First-principles data

orthorhombic Cr2 Hf3 Si4 Ti1 (Amm2, no. 38), -1% uniaxial strain along [100] by DFT-PBEsol → atomic volume 15.1 Å^3/atom
orthorhombic Ba2 Bi1 Hg1 Sb1 (Cmc2₁, no. 36), -1.5% biaxial strain in the (001) plane by DFT-PBEsol → atomic volume 36.9 Å^3/atom
trigonal Nb1 Se3 Te5 Ti3 (P3m1, no. 156) by r2SCAN+rVV10 → atomic volume 26.0 Å^3/atom
trigonal Nb3 S4 Se4 Ti1 (P3m1, no. 156), at 6 GPa by r2SCAN+D3(BJ)-ATM → atomic volume 19.0 Å^3/atom
Zr2HgAl (I4/mmm) by PET-OMat-S (machine-learned potential) → atomic volume 20.4 Å^3/atom
Ta4Mo3 (I4/mmm), -1% uniaxial strain along [100] by DFT-r2SCAN → atomic volume 16.8 Å^3/atom
orthorhombic C1 Se2 (Cmce, no. 64), at 0.5 GPa by r2SCAN+D4 → atomic volume 27.4 Å^3/atom
trigonal Al9 Ga3 N2 (P3̄m1, no. 164) by PBEsol+SOC → atomic volume 15.6 Å^3/atom
rhombohedral F6 Ni1 Os1 (R3̄, no. 148) by MACE-MPA-0 (machine-learned potential) → atomic volume 13.0 Å^3/atom
triclinic C₁₆H₁₂N₈Se₂ (P1̄, no. 2) by r2SCAN+D3(BJ) → atomic volume 10.5 Å^3/atom
triclinic Al3 Ge1 Sc2 Si1 (P1̄, no. 2), +1.5% biaxial strain in the (001) plane by DFT-r2SCAN → atomic volume 17.7 Å^3/atom
trigonal Mg2 O3 Zn1 (P3̄m1, no. 164) by MACE-MPA-0 (machine-learned potential) → atomic volume 9.8 Å^3/atom
rock-salt LaSb (Fm-3m) by BLYP → atomic volume 37.2 Å^3/atom [experimental value: volume 33.93 Å³/atom (diffraction)]
monoclinic S1 Se1 V1 (Pm, no. 6), spins ferromagnetic by rev-vdW-DF2 → atomic volume 18.1 Å^3/atom
FrKLiAuTe2 (P3m1) by DFT-r2SCAN → atomic volume 34.8 Å^3/atom
Zr2NiGeSi (C2/m), +1.2% biaxial strain in the (001) plane by DFT-r2SCAN → atomic volume 16.6 Å^3/atom
monoclinic Bi4 S1 Se1 Te4 (Pm, no. 6) by PET-MAD-S 1.6+D3(BJ) (machine-learned potential) → atomic volume 32.4 Å^3/atom
Sc4CoRu3C8 (I-42m), at 3 GPa by DFT-HSE06 → atomic volume 11.0 Å^3/atom
Ca2YTe3 (P-3m1) by r2SCAN+D3(BJ)-ATM → atomic volume 30.6 Å^3/atom
rhombohedral La6 O12 U1 (R3̄, no. 148), +0.5% biaxial strain in the (0001) plane by PET-MAD-S 1.6+D3(BJ) (machine-learned potential) → atomic volume 16.4 Å^3/atom [experimental value: unstrained La6 O12 U1 (R-3): volume 16.62 Å³/atom (diffraction)]
Ag5HF4 (R-3m) by PET-MAD-S 1.6 (machine-learned potential) → atomic volume 13.4 Å^3/atom
Ti6In2O (P-3m1), started as P-3m1 by DFT-PBEsol → atomic volume 15.7 Å^3/atom
cubic Br6 Cs3 In1 (Fm3̄m, no. 225) by DFT (LDA) → atomic volume 40.4 Å^3/atom
triclinic C₄H₅BrN₂O (P1̄, no. 2), at 3 GPa by r2SCAN+D3(BJ) → atomic volume 9.3 Å^3/atom [experimental value: C4H5BrN2O (P-1) at ambient pressure: volume 11.53 Å³/atom (293 K, diffraction)]